| Crystal | Space group | Case | Functional | PBEsol phonon thermal conductivity in the c direction at 300 K from the Boltzmann transport equation [W m⁻¹ K⁻¹] | observed |
|---|---|---|---|---|---|
| MgHg2ZnTe4 | I-42m | temperature: 300 | DFT (PBEsol) | 1.09 | - |
| MgZnO2 | P-4m2 | temperature: 300 | DFT (PBEsol) | 30.68 | - |
| LuCuO2 | R-3m | temperature: 300 | DFT (PBEsol) | 15.69 | - |
| Ag2CdP8 | P21/c | temperature: 300 | DFT (PBEsol) | 0.97 | - |
| BeGeP2 | I-42d | temperature: 300 | DFT (PBEsol) | 58.09 | - |
| MgSnN2 | P-4m2 | temperature: 300 | DFT (PBEsol) | 49.89 | - |
| AgAuGaAlTe4 | I-4 | temperature: 300 | DFT (PBEsol) | 0.94 | - |
| rhombohedral LaAlO3 | R-3c | temperature: 300 | DFT (PBEsol) | 8.94 | thermal conductivity = 11.5 W/(m K) (295 K, dc heated bar) |
| Mg2PbAs2 | P-3m1 | temperature: 300 | DFT (PBEsol) | 1.32 | - |
| phenacite (Be2SiO4) | - | temperature: 300 | DFT (PBEsol) | 71.74 | - |
| 3C-AlN | - | temperature: 300, grain: 20 | DFT (PBEsol) | 288.81 | AlN (wurtzite, P63mc): thermal conductivity = 2.85 W/(cm K) (300 K, highest measured value) |
| BeSnP2 | I-42d | temperature: 300 | DFT (PBEsol) | 29.21 | - |